Simulation summary

At the r²SCAN level, Y6CoBi2 [P-62m] shows a maximum magnetic moment on an individual atom of 1.34 μ_B, a volume magnetization μ_0M of 0.16 T and a magnitude of the spin polarisation P at the Fermi energy of 35 %. At the r²SCAN level, orthorhombic MnFe4Si3 [#63] shows a maximum magnetic moment on an individual atom of 3.36 μ_B, a volume magnetization μ_0M of 0.00 T, a magnitude of the spin polarisation P at the Fermi energy of 0.00 % and an energy change from FM to the most stable non-FM ordering of -4 meV per magnetic atom. In experiments on MnFe4Si3 (alloy, P63/mcm), the saturation moment per atom is 0.9523 μB (20 K, vibrating-sample magnetometry). At the r²SCAN level, cubic Co2GaPb [#225] shows a maximum magnetic moment on an individual atom of 0.98 μ_B, a volume magnetization μ_0M of 0.34 T, a magnitude of the spin polarisation P at the Fermi energy of 17 % and an energy change from FM to the most stable non-FM ordering of 41 meV per magnetic atom. At the r2SCAN+rVV10 level, CoSnF6 [R-3] shows a maximum magnetic moment on an individual atom of 2.62 μ_B, a volume magnetization μ_0M of 0.00 T and an energy change from FM to the most stable non-FM ordering of -1 meV per magnetic atom.